* WSSe in P3m1, No. 156, under biaxial strain of +2.4% in the (0001) plane: PBE+D3(BJ) lattice constant a 3.290 Å, lattice constant c 24.69 Å, density 8.460 g/cm³, mean distance to the nearest neighbour 2.477 Å, shortest distance from S to its first shell of neighbours 2.429 Å, longest distance from S to its first shell of neighbours 2.439 Å
* Fe7Ni in C2/m, No. 12, under biaxial strain of -2% in the (001) plane: DFT-LDA magnetic moment 1.75 μB per atom
* RuRh3Co2 in C2/m, +2.4% biaxial strain in the (001) plane: DFT (PBE) magnetic moment 0.56 μB per atom
* ZrNiSn in P-62m, No. 189: WC volume 17.6 Å³ per atom; vs experimental value: ZrNiSn (F-43m): volume 18.91 Å³/atom (diffraction)
* SiWO4 in Cmmm, No. 65, lattice fixed to that of SiGeO4: DFT-LDA mean distance to the nearest neighbour 1.725 Å, mean distance from the W site to its 6 nearest neighbours 1.944 Å
* rhombohedral Sb: PBE+D3 volume 31.1 Å³ per atom; vs experimental value: volume 30.21 Å³/atom (299 K, diffraction)
* 2H-WSe2 in P63/mmc, No. 194, uniaxial [0001] strain of -3.6%: optB88-vdW (remark: without LO-TO splitting) highest zone-center phonon 298 cm⁻¹; vs experimental value: unstrained WSe2 (P63/mmc): highest zone-centre phonon 310 cm⁻¹ (resonant Raman scattering)
* ordered Hf0.5Zr0.5Cl4 in P2, No. 3: HSE06@PBE calculated band gap 5.24 eV
* ordered CoPS1.5Se1.5 in R3, No. 146: SCAN density of states within about 0.2 eV of the Fermi level 0.151 states/eV per atom
* w-BN: r2SCAN meta-GGA (remark: without LO-TO splitting) highest zone-center phonon 1145 cm⁻¹; vs experimental value: BN (hexagonal, AA' stacking, P63/mmc): highest zone-centre phonon 1366 cm⁻¹ (Raman spectroscopy)
* ordered Sn0.25Si0.75C in P-43m, No. 215: DFT (PBEsol) hole mass (harmonic mean over directions) 0.595 m_e, shear modulus (Hill average) 147.7 GPa, Young's modulus (Hill average) 354.3 GPa, elastic constant C11 331.6 GPa, elastic constant C12 128.7 GPa
* LiCu4PAs2 in P4/mmm: PET-MAD-S 1.6 (machine-learned potential) lowest optical phonon at the zone centre (negative if imaginary) -93.17 cm⁻¹
* Li16Ta2As8O in R-3: MACE-MPA-0 (machine-learned potential) lowest optical phonon at the zone centre (negative if imaginary) 50.47 cm⁻¹
* CdInS2Cl in P2/m, No. 10: DFT-LDA calculated band gap 0.60 eV
* ordered In0.5Ga0.5P0.5As0.5 in R3m, No. 160, uniaxial [11-20] strain of +0.75%: HSE06@PBE calculated band gap 0.69 eV
* Au2Cu2InBi in I4mm, No. 107: DFT (PBE) volume 19.8 Å³ per atom
* spinel Ge3N4: DFT-LDA lattice constant a 8.184 Å, density 6.638 g/cm³, mean distance to the nearest neighbour 1.914 Å, shortest distance from Ge to its first shell of neighbours 1.888 Å, longest distance from Ge to its first shell of neighbours 1.981 Å; vs experimental value: a = 8.213 Å (powder, X-ray diffraction), density 6.57 g/cm³ (γ, spinel)
* PtNi2CoAl2 in P4mm, No. 99: WC calculated band gap 0.00 eV
* CaMg7Ge4 in P-43m: PET-OMAD-S+D3(BJ) (machine-learned potential) bulk modulus 53 GPa
* Ga2InN3 in R3, -0.8% uniaxial strain along [0001]: DFT (PBEsol) electron effective mass 0.10 electron masses
* ordered Sn0.5Ge0.5S2 in P-421m, No. 113: DFT (PBEsol) (remark: without LO-TO splitting) highest zone-center phonon 370 cm⁻¹
* AlB3N2P2 in Imm2, No. 44: PET-OMat-S+D3(BJ) (machine-learned potential) formation energy -0.23 eV per atom
* H2HfWO6 in R-3: PET-OMAD-S (machine-learned potential) lowest optical phonon at the zone centre (negative if imaginary) -1401 cm⁻¹
* ordered In0.5Ga0.5As in Aem2, No. 39: PET-OMat-S (machine-learned potential) volume 26.6 Å³ per atom
* TiWO5 in I4mm, No. 107: DFT (PBE) formation energy -2.41 eV per atom
* HfZr4CN4 in R3m, No. 160, under biaxial strain of +1.5% in the (0001) plane: PET-MAD-S 1.6 (machine-learned potential) volume 12.5 Å³ per atom
* zinc-blende LiI in F-43m, No. 216: SevenNet-0+D3(BJ) (machine-learned potential) volume 30.8 Å³ per atom; vs experimental value: LiI (Fm-3m): volume 27.00 Å³/atom (diffraction)
* VMoN2 in P4/mmm, No. 123, under 6 GPa: DFT (PBEsol) change in volume -1.716 %
* ordered GaSe0.75S0.25 in P3m1, No. 156: PET-MAD-S 1.6+D3(BJ) (machine-learned potential) formation energy -0.72 eV per atom
* Heusler Co2MnSb in Fm-3m: SevenNet-l3i5 (machine-learned potential) volume 13.7 Å³ per atom
* CoRh in Cmcm, No. 63: DFT (PBEsol) (remark: not the ground state) density 11.04 g/cm³, mean distance to the nearest neighbour 2.412 Å, lattice constant a 2.599 Å, lattice constant b 9.512 Å, lattice constant c 3.939 Å, mean distance from the Rh site to its 8 nearest neighbours 2.575 Å
* ZrSe2, sheet: DFT (PBEsol) ionization energy 5.53 eV